With revPBE, we obtain for a v(Te)^{×} center (site 2 of 6) in BiSb3Te6 (Cm) (30-atom simulation cell) an electronic density of states near the Fermi level (within about 0.4 eV) of 0.152 states/eV per atom. Calculations on a v(Si)^{×} center (site 2 of 2) in Si2SnGeO8 (Cmm2) (24-atom simulation cell) with r2SCAN yield a cell spin magnetic moment of 4 Bohr magnetons and a largest local magnetic moment (spin contribution) of 0.544 Bohr magnetons. With r2SCAN, we obtain for rhombohedral Al4C3(11-20) surface (thickness t = 5.0 Å) a calculated band gap Eg of 0.5 eV. In the lab, bulk Al4C3 (R-3m) shows a band gap of 3.0 eV (approximate value). With LDA, we obtain for a v(Sb)^{×} center (site 2 of 2) in In6PAs3Sb2 (Pmm2) (24-atom simulation cell) a mean radial displacement of the defect's first coordination shell (positive outward) of -0.321 angstrom and a maximum atomic displacement in the host lattice of 0.968 angstrom. With PBE, we obtain for rutile-type IrO2(110) surface (thickness t = 6.4 Å) an electronic density of states near the Fermi level (within about 0.2 eV) of 0.671 states/eV per atom. With r2SCAN, we obtain for CSi5 (C2/m) a cell volume per atom of 17 A^3/atom. With PBEsol, we obtain for TiO2-II(010) surface (thickness t = 8.2 Å) a valence band maximum below the vacuum level of 7.2 eV. When TiO2 (anatase, I41/amd) is measured, the ionisation energy is 7.3 eV (valence band maximum relative to vacuum). With PBEsol, we obtain for Ru2Ni2Cu (C2/m) an electronic density of states near the Fermi level (within about 0.2 eV) of 1.158 states/eV per atom. Calculations on a neutral Mg vacancy (next to 6 Br) in Mg2FeClBr5 (P3m1) (36-atom cell, from the pure elements) with PET-OMat-S (machine-learned potential) (remark: doubtful: it includes the strain energy of another functional's geometry) yield a ΔEf of 5.6 eV. With TPSS, we obtain for the (001) surface plane of galena (PbS) (thickness t = 8.9 Å) an EA of 3.4 eV. In experiments on PbS (Fm-3m), the electron affinity is 4.6 eV (300 K). Calculations on the (110) surface plane of RuIr intermetallic (P4/mmm) (thickness t = 3.8 Å) with PBEsol yield a surface energy σ of 3.4 J/m^2. Calculations on a neutral Te vacancy (next to 3 Ga) in InGaSeTe (P3m1) (32-atom cell, from the pure elements) with PBE+D3 (remark: doubtful: it includes the strain energy of another functional's geometry) yield a ΔEf of 2.5 eV. Calculations on a (100)-oriented film of Li2VO2F (thickness t ≈ 9 Å (ordered-cell indices), Fe substitution at the outermost V sites) with PBEsol yield an electronic density of states near the Fermi level (within about 0.2 eV) of 0.307 states/eV per atom, a spin polarisation near the Fermi level of 32.14 % and a largest local magnetic moment (spin contribution) of 2.391 Bohr magnetons. Calculations on Sb substituting for Si in GeSiO4 (Cmmm) (under +1% of biaxial strain in the (001) plane ({001} on the underlying tetragonal axes), 1 in 4) with PBEsol yield an a of 6.145 angstrom, a b-axis lattice constant of 6.202 angstrom, a cell length c of 2.893 angstrom, a mean dopant-site bond length (CN = 6) of 2.028 angstrom and a ΔV_atom/V_atom of 4.611 %. With PBEsol, we obtain for the (100) surface plane of strontium palladium arsenide SrPd2As2 (P4/nmm) (thickness t = 8.8 Å) an avg. NN distance rNN of 2.614 angstrom, a slab thickness between the outermost nuclei of 6.981 angstrom and a shortest nearest-neighbor distance of 2.448 angstrom. With PBE, we obtain for cubic SrZrO3 (Pm-3m) an a of 4.175 angstrom, a crystal density of 5.176 g/cm³, an avg. NN distance rNN of 2.260 angstrom and a mean separation ⟨d⟩ between zirconium and its 6 closest neighbors of 2.087 angstrom. In experiments on it, a = 4.154 Å (cubic perovskite) and the density is 5.48 g/cm³ (cubic perovskite, pycnometry). With PW91, we obtain for the (010) surface plane of tantalum oxide Ta2O5 (Cmmm) (thickness t = 13.1 Å) an EA of 4.7 eV. Experiment gives Ta2O5 (phase not stated) an electron affinity of 3.3 eV. Calculations on the niobium phosphide NbP (I41md) with PBEsol (remark: doubtful) yield a calculated HOMO-LUMO gap of 0.091 eV. With PBEsol, we obtain for Cd2AsI(11-20) surface (R3m) (thickness t = 6.7 Å) an avg. NN distance rNN of 2.620 angstrom, a slab thickness between the outermost nuclei of 5.064 angstrom and a shortest nearest-neighbor distance of 2.517 angstrom. With HSE06+D3(BJ), we obtain for the (101) surface of Bi2O2S (I4/mmm) (10.9 Å film) an EA of 2.8 eV. Calculations on the (11-20) surface plane of ruthenium nickel silicide RuNiSi4 (R-3m) (thickness t = 3.9 Å) with PBEsol (remark: doubtful) yield an electronic density of states near the Fermi level (within about 0.2 eV) of 0.319 states/eV per atom. With PBEsol, we obtain for CaCdGeP2 (P63mc) a cell volume per atom of 23 A^3/atom. Calculations on Sr4SeS3 (Pm-3m) with PBEsol yield a heat of formation of -2.1 eV/atom. Calculations on Pb substituting for Sc in ScB3O6 (C2) (1 in 4) with PBE yield a cell spin magnetic moment of 1 Bohr magnetons and a largest local magnetic moment (spin contribution) of 0.145 Bohr magnetons. Calculations on Mg2SiGeO6 (R3) with HSE06@PBE yield a calculated band gap Eg of 6.9 eV. Calculations on monoclinic ZrO2(001) surface (thickness t = 5.2 Å) with PBEsol yield a valence band maximum below the vacuum level of 7.1 eV. Calculations on Ge3Si7 (Imm2) with optB88-vdW yield a compression modulus of 78 GPa. Calculations on the yttrium lutetium nickel antimonide YLuNi2Sb2 (P-4m2) with LDA (remark: doubtful: the gap is so narrow that the bands may be inverted) yield a hole effective mass mh* harmonically averaged over directions of 0.235 mₑ. With SevenNet-0 (machine-learned potential), we obtain for Ag6AsNO8 (P23) a cell volume per atom of 14 A^3/atom. With PBE, we obtain for Zr4CAs4(100) surface (I4/mmm) (thickness t = 9.3 Å) (remark: doubtful: it includes the strain energy of another functional's geometry) a surface energy σ of 0.5 J/m^2. With MS2, we obtain for a Se(S) center in cadmium aluminum sulfide CdAl2S4 (I41/amd) (1 out of 16) a calculated maximum gap around the Fermi energy of 2.792 eV and a calculated HOMO-LUMO gap of 2.792 eV. In experiments on undoped CdAl2S4 (I-4), the band gap is 3.82 eV (single crystal, 295 K, transmittance and reflectance). With PBE+D3(BJ), we obtain for NaAg2SbS4(100) surface (I-42m) (thickness t = 15.2 Å) a valence band maximum below the vacuum level of 5.4 eV.